Computed values

Calculations on Bi12O20Sn in I23 (-3.6% uniaxial strain parallel to [111]) with MACE-MPA-0 (machine-learned potential) yield a mean atomic volume of 16.8 Å³/atom.
With r2SCAN, we obtain for CGaV2 MAX phase (-1.5% biaxial strain parallel to (0001)) a mean atomic volume of 11.6 Å³/atom.
With HISS+SOC, we obtain for As2Be3H3SbSr3 in R3 a mean atomic volume of 17.1 Å³/atom.
Calculations on BrNTi in R-3m (-1% uniaxial strain parallel to [11-20]) with r²SCAN+rVV10 yield a mean atomic volume of 16.1 Å³/atom. Measurements on unstrained BrNTi (Pmmn) find a volume of 18.26 Å³/atom (diffraction).
With PET-OMat-S (machine-learned potential), we obtain for VZn5 in Cmmm a mean atomic volume of 14.3 Å³/atom.
With HSE06+D3(BJ), we obtain for HfZrTiTe3S3 in P1 a mean atomic volume of 24.3 Å³/atom.
With r²SCAN+SOC, we obtain for Cd4SSe2Te in R3m (+2% biaxial strain parallel to (10-10)) a mean atomic volume of 30.0 Å³/atom.
Calculations on Ba2BiO6Os in R-3 (-1.5% uniaxial strain parallel to [1-100]) with SOGGA (remark: not the ground state; doubtful: the cells may differ in a second way, such as a distortion that only some of them made, so their differences needn't come from the stated change) yield a mean atomic volume of 15.1 Å³/atom.
Calculations on Ti6AgSb2 in P-62m with LAK yield a mean atomic volume of 19.0 Å³/atom.
With PBEsol, we obtain for ordered Zr0.5Hf0.5N in Pmmn a mean atomic volume of 11.6 Å³/atom.
Calculations on GaTi3Zn2 in P4/mmm (-1.5% biaxial strain parallel to (001)) with r2SCAN yield a mean atomic volume of 15.1 Å³/atom.
With HSE06, we obtain for Co2MnSn in Fm-3m (remark: doubtful) a mean atomic volume of 15.0 Å³/atom. Experiment gives Co2MnSn (Fm-3m) a volume of 13.57 Å³/atom (diffraction).
With r2SCAN, we obtain for Nb3W5 in C2 a mean atomic volume of 16.6 Å³/atom.
With PBEsol, we obtain for zinc-blende MgSe in F-43m a mean atomic volume of 26.2 Å³/atom.
Calculations on Cs2I4InK in P2/m with r2SCAN yield a mean atomic volume of 50.9 Å³/atom.
With optB86b-vdW, we obtain for Li3Te in Pm-3m a mean atomic volume of 18.3 Å³/atom.
Calculations on Cd2HgS2Te in Imm2 (+1.5% biaxial strain parallel to (010)) with HSE06 yield a mean atomic volume of 29.0 Å³/atom.
With SevenNet-0 (machine-learned potential), we obtain for Au2Pt3Rh3Zn4 in I4/mmm (-0.8% uniaxial strain parallel to [001]) a mean atomic volume of 15.1 Å³/atom.
With r2SCAN, we obtain for WRuNi2 in P4/mmm a mean atomic volume of 12.5 Å³/atom.
Calculations on Al2C4Mo3V3 in P-3m1 with PBEsol yield a mean atomic volume of 11.5 Å³/atom.
Calculations on CuLa2LiO2S2 in P-4m2 (+1.6% biaxial strain parallel to (100)) with PBEsol yield a mean atomic volume of 16.9 Å³/atom.
Calculations on VTiB2 in Amm2 (at 10 GPa) with PBEsol yield a mean atomic volume of 9.2 Å³/atom.
Calculations on C3Ta2Zr in P4/nmm with BEEF-vdW yield a mean atomic volume of 11.8 Å³/atom.
With GAM, we obtain for InPd4SnZn2 in P4/mmm a mean atomic volume of 16.7 Å³/atom.